First-principles data

zinc-blende InN(110) slab, thickness t = 5.3 Å | PBEsol | IP: 5.2 eV
LaYAg2W4O16 (C2) | PBE (remark: doubtful: it includes the strain energy of another functional's geometry) | formation energy: -2.2 eV/atom
monoclinic Ta3Nb4VC2N6 (Cm, #8) | PBEsol | V/N: 11 A^3/atom
trigonal CdZnS2 (P3m1, #156), Sb_Cd defect, 11.1% Sb-doped | HSEsol | calculated energy separation between the highest filled and lowest empty states: 0.000 eV | maximum local spin moment: 0.021 μB
orthorhombic Ti3VO8 (C222, #21) | r²SCAN (remark: doubtful: it includes the strain energy of another functional's geometry) | formation energy: -3.1 eV/atom
GeSi3 (Pmn21), neutral Ge vacancy, 32-atom cell | r²SCAN | calculated energy separation between the highest filled and lowest empty states: 0.000 eV
YCo5 (P6/mmm) | PBEsol | V/N: 13 A^3/atom; vs measured: volume = 14.06 Å³/atom (diffraction)
triclinic In6AlP2As5 (P1, #1) | PBEsol | lattice parameter a: 4.222 Å | b: 7.298 Å | c: 12.67 Å